Simulation summary

## cubic Nb$_{31}$C$_{32}$ (Pm$\bar{3}$m, cubic)
DFT (PBEsol) results
ρ$_{calc}$: 7.73 g/cm3
formation energy ΔE$_{cp}$ relative to the most competing phases: 72 meV per atom
DOS at the Fermi level: 0.36 per eV per atom

## rhombohedral Ti$_2$InC (R$\bar{3}$m, rhombohedral)
r2SCAN meta-GGA results
mean atomic volume: 15 Å³/atom

## tetragonal Zr$_4$Si$_4$As$_2$SeS (P4/nmm, tetragonal)
r2SCAN meta-GGA results
calculated E$_g$: 0.0 eV

## cubic KNa$_2$Sb (Fm$\bar{3}$m, cubic)
the study of doping limits (r²SCAN+rVV10, against HSE06's band edges) results
E$_F$ − E$_V$ at the p-type doping limit: -0.59 eV
n-type Fermi-level pinning position below the conduction band edge: 0.41 eV

## tetragonal Mg$_4$Rh$_5$Hg$_2$ (P4/mmm, tetragonal)
r2SCAN meta-GGA results
ρ$_{calc}$: 9.40 g/cm3
cohesion energy: 3.48 eV/atom
DOS at the Fermi level: 0.448 per eV per atom

## monoclinic ErScNi (Pm, monoclinic), (1 0 0) surface, no spin
r2SCAN meta-GGA results
surface energy per unit area: 1.4 J/m2

## trigonal Mg$_2$Ni$_2$Ta$_2$O$_9$ (P$\bar{3}$c1, trigonal), (10$\bar{1}$1) surface
r²SCAN+U results
surface energy per unit area: 1.3 J/m2

## hexagonal ThGa$_3$ (P6$_3$/mmc, hexagonal), (0001) surface
r2SCAN meta-GGA results
surface energy per unit area: 1.1 J/m2

## hexagonal BeB$_{12}$H$_{12}$ (P6$_2$, hexagonal)
r2SCAN meta-GGA results
calculated E$_g$: 5.1 eV

## triclinic CuSeO$_4$ (copper selenate) (P$\bar{1}$, triclinic)
r2SCAN meta-GGA results
ρ$_{calc}$: 4.10 g/cm3
formation energy ΔE$_{cp}$ relative to the most competing phases: 18 meV per atom
cohesion energy: 3.64 eV/atom

## orthorhombic Hf$_2$Mn$_4$Si$_5$ (Ibam, orthorhombic)
r2SCAN meta-GGA results
ρ$_{calc}$: 7.79 g/cm3
formation energy ΔE$_{cp}$ relative to the most competing phases: -4 meV per atom
cohesion energy: 5.01 eV/atom
DOS at the Fermi level: 0.31 per eV per atom

## trigonal NiZn$_2$ (P$\bar{3}$m1, trigonal)
r2SCAN meta-GGA results
magnetic moment per atom: 0.0 μB per atom

## monoclinic NaPr$_2$RuO$_6$ (P2$_1$/c, monoclinic)
r2SCAN meta-GGA results
mean atomic volume: 13 Å³/atom
measured: volume = 12.89 Å³/atom (diffraction)

## tetragonal V$_2$O$_5$ (vanadium pentoxide) (P4/nmm, tetragonal)
HSE06 hybrid DFT results
calculated direct band gap: 2.33 eV
ρ$_{calc}$: 3.08 g/cm3
formation energy ΔE$_{cp}$ relative to the most competing phases: -39 meV per atom
measured: V2O5 (Pmmn): smallest direct gap = 2.3 eV (powder, diffuse reflectance); V2O5 (orthorhombic, Pmmn): density = 3.35 g/cm³ (theoretical density)

## KSr4SiS4 (Pban), neutral S vacancy, S-rich
r2SCAN meta-GGA results
defect formation enthalpy ΔH$_f$: 5.2 eV

## tetragonal ordered Cd$_{0.5}$Zn$_{0.5}$F$_2$ (I4$_1$/a, tetragonal)
r2SCAN meta-GGA results
E$_{form}$: -2.5 eV/atom

## hexagonal MgZr$_2$N (P6$_3$/mmc, hexagonal)
r2SCAN meta-GGA results
E$_{form}$: -1.0 eV/atom

## monoclinic SrP$_3$ (C2/m, monoclinic)
HSE06 hybrid DFT results
calculated E$_g$: 0.3 eV

## GaAlTeO6 (P42nm)
r2SCAN meta-GGA results
mean atomic volume: 10 Å³/atom

## ThNH (P4/nmm)
r2SCAN meta-GGA results
calculated E$_g$: 2.0 eV

## triclinic Zn$_2$Be$_8$Se$_7$S$_3$ (P1, triclinic)
r²SCAN+rVV10 results
maximum eigenvalue of the hole effective-mass tensor: 1.27 m_e
separation ΔE between the top valence band and the next lower band at the hole band edge: 0.04 eV

## tetragonal ordered Mg$_{0.5}$Zn$_{0.5}$Te (P$\bar{4}$m2, tetragonal)
derived from a search for surface states (r²SCAN+rVV10) results
remark: may differ on a face or cut of like energy
semilocal E$_g$(surface)/E$_g$(bulk): 100 %

## orthorhombic RuSiAsP (Pmc2$_1$, orthorhombic)
r2SCAN meta-GGA results
E$_{form}$: -0.3 eV/atom

## sulvanite copper niobium sulfide (P$\bar{4}$3m, cubic), Zr$_{Nb}$ center
r²SCAN, against HSE06's band edges results
acceptor level above the VBM: 0.23 eV
deepest defect level measured from the nearest band edge: 0.23 eV
acceptor-related photoluminescence band maximum ħω_max: 2.38 eV
classical barrier for nonradiative carrier capture: 69.04 eV